CdLu$_2$O$_4$ [Pnma] was studied in r²SCAN, where its formation energy equals -3.01 eV/atom.
AlGa$_2$N$_3$ [Cmc2$_1$] was studied in rev-vdW-DF2, where its formation energy equals -0.90 eV/atom.
Ba$_2$S$_4$Ta [I4/mmm] was studied in r2SCAN+rVV10, where its formation energy equals -1.94 eV/atom.
GaMnNi$_2$ [I4/mmm] was studied in r²SCAN, where its formation energy equals -0.39 eV/atom. In the lab, GaMnNi2 (Fm-3m) shows a formation enthalpy of -119.2 kJ/mol (298 K, direct reaction calorimetry).